When orthorhombic gadolinium orthoaluminate [#74] is calculated with PBE, the net spin moment is 0.00 Bohr magnetons per atom.
When Be3P2 [P42/nmc] is calculated with r2SCAN, the crystallographic density Dx is 2.24 g/cm3 and the cohesive energy per atom is 3.97 eV atom⁻¹. As measured, Be3P2 (cubic, anti-Mn2O3 type, Ia-3) has a density of 2.25 g/cm³ (298 K).
When Mn2AlIrO6 [R3] is calculated with r²SCAN+U, the computed VBM–CBM gap is 0.00 eV.
We ran r²SCAN+rVV10 fit to orders, mean field on GaCrTe3 [R3m] (transition: Néel) and found that its mean-field Néel temperature T_N from energy mapping is 391 K.
We ran r2SCAN on trigonal FeZnS₂ [#156] and found that its site magnetic moment (max.) is 3.20 μB, its magnetization is 0.00 T and its energy of the lowest non-ferromagnetic order relative to the ferromagnetic state is -135 meV per magnetic atom.
When monoclinic AlFeSb₂O₈ [#10] (element: Fe) is calculated with PBEsol+U+V (U and V by linear response), the maximum local magnetic moment (PBEsol+U+V) is 3.95 μB.
When tetragonal ZrGeTe [#129] (compare: elements) is calculated with PBE, the equilibrium volume V0 (GGA-PBE) is 23.37 Å^3/atom and the ΔEf (PBE) is -0.796 eV atom⁻¹. In the lab, it shows a volume of 21.42 Å³/atom (diffraction).
We ran r2SCAN on Pa3Os2RhP3 [P3m1] and found that its net spin moment is 0.00 Bohr magnetons per atom.